Experimentally, Fe4N (P-43m) has a volume of 10.89 Å³/atom (diffraction). According to r²SCAN, gamma′-Fe4N (space group Pm-3m, No. 221) has a cell volume per atom of 10.9 Å3/atom.